{"compound": "gadolinium oxyselenide (Gd2O2Se)", "space_group": "P-3m1, trigonal", "system": "under uniaxial strain of -0.75% in the [0001] direction", "method": "SevenNet-l3i5+D3(BJ) (machine-learned potential)", "lowest zone-center optical phonon frequency (negative if imaginary) [cm⁻¹]": 96.39}
{"compound": "MnLiAgS2", "space_group": "I-4m2, tetragonal", "method": "PBEsol", "remark": "not the ground state", "average volume per atom [Å³ per atom]": 16.9}
{"compound": "GaIn3Te2Se2", "space_group": "P3m1, trigonal", "method": "LDA", "remark": "doubtful: it includes the strain energy of another functional's geometry", "ΔH_f [eV per atom]": -0.37}
{"compound": "LuCo2GeSi", "space_group": "I4mm", "method": "PBE", "elastic stiffness constant C33 [GPa]": 232.1, "elastic stiffness constant C44 [GPa]": 93.28}
{"compound": "Ca2ZnN2", "space_group": "I4/mmm", "system": "-1.2% uniaxial strain along [110]", "method": "HSE06@PBE", "theoretical energy band gap [eV]": 1.80, "measured": "Ca2ZnN2 (I4/mmm): optical gap = 1.6 eV (roughly, an indirect gap, at 300 K, by diffuse reflectance, on a polycrystal)"}
{"compound": "Ru2NbTi", "space_group": "Fm-3m, cubic", "method": "PBE", "theoretical energy band gap [eV]": 0.00}
{"compound": "AlB2-type ZrB2", "space_group": "P6/mmm", "system": "+1.2% uniaxial strain along [11-20]", "method": "PET-OMat-S (machine-learned potential)", "remark": "without LO-TO splitting", "highest Γ-point phonon frequency [cm⁻¹]": 740}
{"compound": "In3PAs2", "space_group": "P3m1, trigonal", "system": "under uniaxial strain of +2% in the [0001] direction", "method": "PBE", "average volume per atom [Å³ per atom]": 28.9}
{"compound": "Nb3TiS8", "space_group": "C2/m", "method": "SevenNet-l3i5 (machine-learned potential)", "remark": "without LO-TO splitting", "highest Γ-point phonon frequency [cm⁻¹]": 413}
{"compound": "Ga4Sb3N", "space_group": "P-43m, cubic", "method": "PET-OMat-S (machine-learned potential)", "remark": "without LO-TO splitting", "highest Γ-point phonon frequency [cm⁻¹]": 402}
{"compound": "BiKO2", "space_group": "R-3m, rhombohedral", "method": "PBEsol", "theoretical E_g (direct) [eV]": 1.671}
{"compound": "AlGa4InN6", "space_group": "Cm, monoclinic", "system": "-1% equibiaxial strain in (010)", "method": "GFN1-xTB (tight binding)", "average volume per atom [Å³ per atom]": 13.3}